First-principles data

## C2NbTa (#164)
SevenNet-l3i5 (machine-learned potential) results
remark: without LO-TO splitting
top optical phonon: 550 cm-1

## Al2CuNi (#123), (001) in-plane biaxial strain of +1.5%
DFT (PBEsol) results
volume: 12.4 Å³/atom

## AuBiCo2 (#4), at 4 GPa
DFT (PBE) results
volume: 16.5 Å³/atom

## A-type Y2O3 (P-3m1)
DFT (PBE) results
volume: 13.8 Å³/atom
measured: Y2O3 (Ia-3): volume 15.07 Å³/atom (298 K, diffraction)